Computed values

crystal	symmetry	case	functional	cell volume per atom [Å3/atom]	experiment
FeF3 (iron trifluoride)	Cmcm, #63	-	r²SCAN+U	14	FeF3 (R-3c): volume = 12.98 Å³/atom (diffraction)
LiBiPd2O4	P4/nmm	-	r2SCAN meta-GGA	13	volume = 13.00 Å³/atom (diffraction)
FeV2O5	P1	-	r²SCAN+U	10	-
VMnOs2	Fm-3m, #225	-	r2SCAN meta-GGA	14	-
ScNi3B	Pm-3m, #221	-	r2SCAN meta-GGA	12	-
SrCu2Pb2	P4/nmm	-	r2SCAN meta-GGA	24	-
Cu3N2I3	Pmma, #51	-	r2SCAN meta-GGA	26	-
BaCaSi	Pnma, #62	-	r²SCAN+rVV10	33	-
BaBeSiO4	Cm, #8	-	PBE0	14	-
W2OsB2	Cmmm	no spin	r2SCAN meta-GGA	11	-
Al3O4F	Cc, #9	-	r²SCAN+rVV10	9	-
Y2CrRu3	P6_3/mmc, #194	-	r2SCAN meta-GGA	18	-
ullmannite-type BiIrSe	-	-	GGA-PBE	22	-
double perovskite bismuth nickel manganese oxide	P2_1/c, #14	-	r2SCAN meta-GGA	12	-
Mg3ZnSe4	P-43m, #215	-	r²SCAN+rVV10	25	-
CoAlO2(OH)2	Pmn2_1, #31	-	r²SCAN+rVV10	8	-
β-silver(I) iodide	P6_3mc, #186	-	r²SCAN+D4	35	volume = 34.03 Å³/atom (diffraction)
Tl4SnS3	I4/mcm, #140	-	r²SCAN+rVV10	26	Tl4SnS3 (P4/ncc): volume = 27.26 Å³/atom (diffraction)
AgF3 (silver(III) fluoride)	C2/c, #15	-	r2SCAN meta-GGA	14	-
LiZrPS	R3m, #160	-	r2SCAN meta-GGA	19	-
SnO2 (stannic oxide)	Imm2, #44	-	r2SCAN meta-GGA	12	SnO2 (P42/mnm): volume = 11.92 Å³/atom (diffraction)
Cr4ZnSiB4	Cmmm, #65	-	r2SCAN meta-GGA	9	-
Pb3CdO4Br2	I-4m2, #119	-	r²SCAN+rVV10	21	-
NiNbO4	C2/m, #12	-	r²SCAN+U	12	-
Sm2Sb2AsTe	P4mm, #99	-	r2SCAN meta-GGA	28	-
ZrCl2	C2/m	-	r²SCAN+D4	24	ZrCl2 (R3m): volume = 21.33 Å³/atom (diffraction)
RbTiCl3	P6_3/mmc, #194	-	r2SCAN meta-GGA	26	-
LiBaCl3	Ama2, #40	-	BEEF-vdW	27	-
NbTe3	P21/m	-	rev-vdW-DF2	27	-
La3Mn2As2F7	Amm2, #38	-	r²SCAN+U	17	-
RbPdCrF6	F-43m	-	r2SCAN meta-GGA	15	-
LaScOSe2	P2_1/m, #11	-	r²SCAN+rVV10	22	-